Computed values

According to sX-LDA, the (11-20) surface of MgZn3Te4 (space group P3m1) (10.8 Å film) has a computed band gap of 2.56 eV. Experiment gives bulk MgZn3Te4 (alloy, F-43m) a band gap of 2.4 eV (UV-vis-NIR transmittance).
At the HSE06 level, Bi2IInS4 (space group C2/m) shows a computed band gap of 2.07 eV.
At the HSE06 level, Al2Mo4TaW (11-20) (space group R-3m) (8.9 Å film) shows a computed band gap of 0.00 eV.
According to r2SCAN, Ga2NP (010) (space group Cm) (5.3 Å film) has a computed band gap of 1.32 eV.